crystal & space group & system & functional & remark & result & measured \\
\hline
hexagonal ZrWC2 & #187 & +1.2% biaxial strain in the (0001) plane & PBE & - & density of states within about 0.2 eV of the Fermi level 0.633 states/eV per atom; mean Fermi velocity 2.994 10⁵ m/s & - \\
CoCu2Sn & P4mm & - & PBE & - & density of states within about 0.2 eV of the Fermi level 0.652 states/eV per atom; mean Fermi velocity 3.696 10⁵ m/s; spin polarisation near the Fermi level -35.36 %; largest spin moment on one atom 1.042 μB & - \\
monoclinic CaIn2C2 & #10 & on the lattice of CaGa2C2 & WC & - & density of states within about 0.2 eV of the Fermi level 0.312 states/eV per atom & - \\
hexagonal Ti6BSnSi & #174 & - & WC & - & density of states within about 0.2 eV of the Fermi level 0.615 states/eV per atom & - \\
cubic perovskite SrNbO3 & Pm-3m & -0.5% uniaxial strain along [110] & PBE & - & density of states within about 0.2 eV of the Fermi level 0.251 states/eV per atom; energy relative to the unstrained cell 0.198 meV/atom; uniaxial stress, positive in tension -0.875 GPa & - \\
trigonal Sn4BNS2 & #164 & - & PBE & - & density of states within about 0.2 eV of the Fermi level 0.361 states/eV per atom & - \\
orthorhombic WMoGeSi3 & #38 & - & vdW-DF & doubtful & density of states within about 0.2 eV of the Fermi level 0.128 states/eV per atom & - \\
trigonal RuNi2Si6 & #164 & +1.6% biaxial strain in the (0001) plane & PBE & - & density of states within about 0.2 eV of the Fermi level 0.267 states/eV per atom & - \\
orthorhombic TiNbGe2 & #65 & +1.2% shear strain between [010] and [001] & LDA & - & density of states within about 0.2 eV of the Fermi level 0.544 states/eV per atom & - \\
Al2Cu & I4/mmm & -1% uniaxial strain along [100] & PBE & - & density of states within about 0.2 eV of the Fermi level 0.364 states/eV per atom; uniaxial stress, positive in tension -1.434 GPa & - \\
SnGe6Si & R3m & +1% biaxial strain in the (11-20) plane & r2SCAN & - & density of states within about 0.2 eV of the Fermi level 0.013 states/eV per atom & - \\
tetragonal CuInHf2O6 & #123 & - & SCAN & doubtful & density of states within about 0.2 eV of the Fermi level 0.101 states/eV per atom & - \\
B1 VC & - & -2% biaxial strain in the (001) plane & r2SCAN & - & density of states within about 0.2 eV of the Fermi level 0.518 states/eV per atom; mean Fermi velocity 5.050 10⁵ m/s; energy relative to the unstrained cell 18.18 meV/atom; mean in-plane stress, positive in tension -16.99 GPa & - \\
TaMoS3Se & P3m1 & -2% biaxial strain in the (0001) plane & rev-vdW-DF2 & - & density of states within about 0.2 eV of the Fermi level 0.456 states/eV per atom & - \\
monoclinic PtCo3SiGe3 & #6 & - & PBEsol & doubtful & density of states within about 0.2 eV of the Fermi level 0.447 states/eV per atom & - \\
cubic CrMn2Si & #225 & - & LDA & - & density of states within about 0.2 eV of the Fermi level 0.859 states/eV per atom; mean Fermi velocity 2.295 10⁵ m/s & - \\
monoclinic MnVSi2 & #4 & -2.4% uniaxial strain along [010] & PBEsol & - & density of states within about 0.2 eV of the Fermi level 0.807 states/eV per atom; spin polarisation near the Fermi level 5.14 %; largest spin moment on one atom 0.703 μB; energy relative to the unstrained cell 7.436 meV/atom; uniaxial stress, positive in tension -8.051 GPa & - \\
rhombohedral PtNi & #166 & - & optB88-vdW & - & density of states within about 0.2 eV of the Fermi level 1.524 states/eV per atom; mean Fermi velocity 3.197 10⁵ m/s; spin polarisation near the Fermi level -66.60 %; largest spin moment on one atom 0.772 μB & Ni0.5Pt0.5 (alloy, Fm-3m): ordered moment 0.28 μB (for Ni, magnetic diffuse neutron scattering) \\
cubic NiSi & #216 & at 12 GPa & r2SCAN & - & density of states within about 0.2 eV of the Fermi level 0.425 states/eV per atom; mean Fermi velocity 9.340 10⁵ m/s & - \\
orthorhombic MoFe2B4 & #71 & -1% uniaxial strain along [010] & PBEsol & - & density of states within about 0.2 eV of the Fermi level 0.551 states/eV per atom; spin polarisation near the Fermi level -64.90 %; largest spin moment on one atom 0.737 μB; energy relative to the unstrained cell 0.895 meV/atom; uniaxial stress, positive in tension -3.005 GPa & - \\
TiVGe4 & F222 & - & revPBE & - & density of states within about 0.2 eV of the Fermi level 0.483 states/eV per atom; shear modulus (Hill average) 74.61 GPa; Young's modulus (Hill average) 181.0 GPa & - \\
orthorhombic ZrVSi2 & #47 & - & PBE & - & density of states within about 0.2 eV of the Fermi level 0.753 states/eV per atom & - \\
tetragonal SnNbGe2 & #115 & - & PBE & - & density of states within about 0.2 eV of the Fermi level 0.771 states/eV per atom; mean Fermi velocity 3.508 10⁵ m/s; shear modulus (Hill average) 5.64 GPa; Young's modulus (Hill average) 16.35 GPa; elastic constant C11 62.71 GPa; elastic constant C12 48.18 GPa & - \\
triclinic KHg & #2 & +3% biaxial strain in the (001) plane & PBEsol & - & density of states within about 0.2 eV of the Fermi level 0.471 states/eV per atom; energy relative to the unstrained cell 3.600 meV/atom; mean in-plane stress, positive in tension 0.515 GPa & - \\
monoclinic TiMo3C4 & #12 & - & PBEsol & - & density of states within about 0.2 eV of the Fermi level 0.438 states/eV per atom & - \\
hexagonal Ta2NbN3 & #189 & - & PBE+rVV10L & - & density of states within about 0.2 eV of the Fermi level 0.126 states/eV per atom & - \\
orthorhombic MnFePd3Ni3 & #38 & -1.5% biaxial strain in the (001) plane & PBEsol & - & density of states within about 0.2 eV of the Fermi level 0.672 states/eV per atom; spin polarisation near the Fermi level -41.46 %; largest spin moment on one atom 3.488 μB; energy relative to the unstrained cell 5.316 meV/atom; mean in-plane stress, positive in tension -4.271 GPa & - \\
tetragonal RuCuAl & #107 & - & LDA & - & density of states within about 0.2 eV of the Fermi level 0.996 states/eV per atom; mean Fermi velocity 2.882 10⁵ m/s & - \\
hexagonal MnTe & #194 & +2.4% biaxial strain in the (0001) plane & LDA & - & density of states within about 0.2 eV of the Fermi level 1.152 states/eV per atom; mean Fermi velocity 2.450 10⁵ m/s; spin polarisation near the Fermi level -23.26 %; largest spin moment on one atom 1.872 μB; energy relative to the unstrained cell 8.979 meV/atom; mean in-plane stress, positive in tension 3.510 GPa & unstrained MnTe (NiAs type, P63/mmc): ordered moment 5 μB (for Mn) \\
tetragonal Hg2STe & #129 & at 3 GPa & PBE & - & density of states within about 0.2 eV of the Fermi level 0.463 states/eV per atom & - \\
monoclinic Ga2Al2N3Sb & #6 & - & LAK & - & density of states within about 0.2 eV of the Fermi level 0.086 states/eV per atom & - \\
cubic Fe3AlH & #221 & -2.4% uniaxial strain along [110], other dimensions held & LDA & - & density of states within about 0.2 eV of the Fermi level 1.095 states/eV per atom; spin polarisation near the Fermi level -43.57 %; largest spin moment on one atom 1.877 μB & - \\